compound  space group  system  method  remark  result  expt.
orthorhombic Mg2GeO4  Imma, no. 74  at 4 gigapascals  PBEsol  without LO-TO splitting  ω_max(Γ) 793 1/cm  Mg2GeO4 (Fd-3m) at ambient pressure: highest zone-centre phonon = 777 cm⁻¹ (powder, Raman)
cubic MoVW2  F-43m, no. 216  -  rSCAN  -  calculated band-gap energy 0.00 eV  -
rhombohedral FrKI2  R-3m, no. 166  +3% isotropic strain within the (0001) plane  HSE06  -  calculated direct gap E_g,dir 4.478 eV  -
hexagonal GdCuO2  P63/mmc, no. 194  -1% isotropic strain within the (0001) plane  PBEsol  -  unit-cell edge length a 3.554 Å; lattice constant c 11.33 Å; density 6.775 g/cm³; nearest-neighbor distance averaged over all atoms 1.921 Å; smallest first-neighbour distance of oxygen 1.796 Å; maximum first-shell bond length around oxygen 1.796 Å  -
AlB2N3  I-4m2  +1.5% biaxial strain in the (110) plane  r2SCAN  -  out-of-plane strain ε_⊥ for the (110) orientation -1.109 %  -
Sn4TiS4Se6  P3m1  -  CHGNet 0.3.0+D3(BJ) (machine-learned potential)  -  volume 22.8 Å³/atom  -
trigonal NbTi3Sb2P2  P3m1, no. 156  -  PET-OMat-S (machine-learned potential)  without LO-TO splitting  ω_max(Γ) 407 1/cm  -
tetragonal Pt5InP  P4/mmm, no. 123  using the Pt5AlP cell parameters  r2SCAN  -  ab-plane electron-phonon resistivity at room temperature 14.78 μΩ·cm; c-axis electron-phonon resistivity at room temperature 10.27 μΩ·cm; λ_e-ph 0.137; mean free path l_e of conduction electrons at room temperature 30.04 nm  -
tetragonal Al2Si  P4/nmm, no. 129  -  r2SCAN  -  formation energy per atom 0.19 eV/atom  -
CsKCa2As2  P4mm  on the lattice of CsKCa2P2  r2SCAN  -  calculated direct gap E_g,dir 1.964 eV  -
NiRe2O8  P-3m1  +3% biaxial strain in the (0001) plane  GW (G0W0@r2SCAN)  -  calculated band-gap energy 4.98 eV  -
tetragonal Ta2MoSi  P42/mmc, no. 131  -  PBEsol  -  elastic tensor component C33 453.6 GPa; elastic tensor component C44 109.4 GPa; ν_H 0.271; longitudinal wave velocity of the polycrystalline aggregate 5.549 km/s; shear sound speed (polycrystalline) 3.112 km/s; Debye characteristic temperature from elastic data 412.6 K  -
rhombohedral FeRh2In  R-3m, no. 166  +1% isotropic strain within the (0001) plane  r2SCAN  not the ground state  magnetic moment 0.00 Bohr magnetons per atom  -
orthorhombic K3Ta2NbO9  Cmmm, no. 65  -  r2SCANh  -  calculated band-gap energy 3.13 eV  -
CdGa2SiO6  P-3m1  -  LDA  doubtful: it includes the strain energy of another functional's geometry  formation energy per atom -1.88 eV/atom  -
Gd2Ni2GeSi  P-6m2  -  PBEsol  -  density of states within about 0.2 eV of the Fermi energy 1.107 states/eV per atom; spin polarization near the Fermi level -8.14 %; highest spin magnetic moment among all atomic sites 6.799 μ_B; modulus of rigidity (Hill average) 26.70 GPa; Young's modulus E in the Hill approximation 72.53 GPa; elastic tensor component C11 178.0 GPa  -
orthorhombic Cd2HgS3  Cmc21, no. 36  -  PBEsol  -  volume 24.9 Å³/atom  -
tetragonal Mg2ZnO3  I4/mmm, no. 139  uniaxially strained by +2.4% along [110], zero transverse strain  rigid-ion Morse (force field)  -  E_strain 4.515 meV per atom; uniaxial stress (+ tensile, − compressive) 6.081 GPa  -
HfGeO4  I41/a  +2.4% uniaxial strain along [100], other dimensions held  r2SCAN  -  uniaxial stress (+ tensile, − compressive) 10.11 GPa  -
orthorhombic ordered ZrTa0.5Nb0.5Ge  Immm, no. 71  -  PET-OMat-S (machine-learned potential)  without LO-TO splitting  ω_max(Γ) 264 1/cm  -
trigonal Ti5MoC3N3  P3m1, no. 156  -  AM05  -  volume 9.6 Å³/atom  -
AlB2-type MgB2  -  under +1.5% shear between [1-100] and [11-20]  r2SCAN  -  nearest-neighbor distance averaged over all atoms 2.005 Å; smallest first-neighbour distance of magnesium 2.485 Å; maximum first-shell bond length around magnesium 2.507 Å  -
trigonal CaGa2Si2  P-3m1, no. 164  -  HSEsol+SOC  -  calculated band-gap energy 0.00 eV  -
Ga7As2Sb5  R3m  -  r2SCAN  without LO-TO splitting  ω_max(Γ) 252 1/cm  -
tetragonal ordered Cd0.5Hg0.5Se  P-4m2, no. 115  at 8 gigapascals  r2SCAN+D4  -  calculated band-gap energy 0.32 eV  -
rhombohedral ordered In0.4Ga0.6P0.6As0.4  R3m, no. 160  -  PBEsol  doubtful: two programs disagree under PBEsol  lattice thermal conductivity parallel to c (300 K) 11.03 W/(m K); average κ_L at room temperature (isotopically pure) 16.85 W/(m K)  -
monoclinic ordered K0.5Na0.5AgC2N2  P2/m, no. 10  -  PBEsol  -  volume 20.1 Å³/atom  -
GaAlB2N4  Pm  -3% biaxial strain in the (010) plane  PBEsol  -  volume 7.8 Å³/atom  -
monoclinic ScTaO4  C2/c, no. 15  -  vdW-DF-cx  doubtful: it includes the strain energy of another functional's geometry  formation energy per atom -3.39 eV/atom  -
β-cristobalite SiO2  I-42d, no. 122  +0.8% isotropic strain within the (001) plane  MACE-MPA-0 (machine-learned potential)  -  volume 16.0 Å³/atom  unstrained SiO2 (P3221): volume = 12.58 Å³/atom (298 K, diffraction)
tetragonal YGa3N4  I-42m, no. 121  -  r2SCAN  -  lowest optical-branch frequency at the BZ center (negative for an imaginary mode) 177.4 1/cm; ⟨ε_∞⟩ 6.062; mean long-wavelength refractive index 2.462; optical birefringence (extraordinary minus ordinary) -0.005  -
tetragonal ordered Mg0.5Zn0.5SnAs2  I-4, no. 82  +2% isotropic strain within the (100) plane  PBEsol  -  lowest optical-branch frequency at the BZ center (negative for an imaginary mode) 57.70 1/cm  -